Simulation summary

crystal  symmetry  system  functional  remark  result  experiment
CdCu3Mg2Sb4  P-42m  at p = 2 GPa  PBEsol  -  lattice parameter a 5.930 Å; cell length c 6.620 Å; mass per unit volume 5.982 g/cc; average nearest-neighbor distance 2.646 Å; shortest Sb nearest-neighbour distance 2.550 Å; longest center-to-vertex distance in the Sb coordination polyhedron 2.870 Å  -
ordered In0.5Al0.5N  P3m1  P3m1 site ordering, fraction of unlike pairs = 25%  LDA (VWN)  -  calculated band gap E_g 0.6 eV  In0.5Al0.5N (alloy, wurtzite, P63mc): optical gap = 2.56 eV (film, sputtered on sapphire, degenerate n-type 10^20-10^21 cm-3, Burstein-Moss shifted)
ordered GaSe0.75S0.25  P3m1  -  LDA  -  cell volume per atom 23 Å^3/atom  -
CGeSi2  P-4m2  +2% [110] uniaxial strain  PBEsol  -  strain energy 2.902 meV/atom; stress along the uniaxial loading direction (positive for tension) 3.325 GPa  -
w-boron nitride  P6_3mc  (10-10) plane strained biaxially by -3%, remaining dimensions unchanged  PBE  without LO-TO splitting  highest phonon wavenumber at q = 0 (without LO–TO splitting) 1166 1/cm  unstrained BN (hexagonal, P63/mmc): highest zone-centre phonon = 1370 cm⁻¹ (Lorentz oscillator parameters from literature infrared data)
Li2Te2V  P-4m2  -  HSE03  -  largest atomic spin magnetic moment 2.678 Bohr magnetons  -
ClH2Lu  P6/mmm  -  PET-OMAD-S (machine-learned potential)  without LO-TO splitting  highest phonon wavenumber at q = 0 (without LO–TO splitting) 1317 1/cm  -
AlInO3  R3c  -  GW (G0W0 from PBE)  -  calculated band gap E_g 4.1 eV  -
InCuOTe  Pmm2  -  PBE  -  calculated band gap E_g 0.0 eV  -
GeO6Zr2  C2  -  PBE  -  electron effective mass m* 0.72 m_0  -
NiSc6Te2  P-62m  -  SevenNet-l3i5 (machine-learned potential)  -  cell volume per atom 22 Å^3/atom  -
CdHgSSe  R3m  -  LDA  without LO-TO splitting  highest phonon wavenumber at q = 0 (without LO–TO splitting) 260 1/cm  -
Mo2SSe3  P3m1  +2% biaxial strain in the (0001) plane, other dimensions held  LDA  -  electron effective mass m* 0.65 m_0  -
lead(II) selenide (PbSe)  -  2D sheet, biaxial strain ε_∥ = +2.4%  PBEsol  -  calculated E_g^dir 1.273 eV  -
ThCr2Si2-type Ir2Si2Y  -  -  PBE  -  cell volume per atom 17 Å^3/atom  Ir2Si2Y (P4/nmm): volume = 16.12 Å³/atom (293 K, diffraction)
ordered Sn0.5Ge0.5O2  Cmmm  biaxial ε_∥ = +1%, (001) plane  SevenNet-l3i5 (machine-learned potential)  -  min. optical phonon freq. at Γ (imag. as negative) 129.0 1/cm  -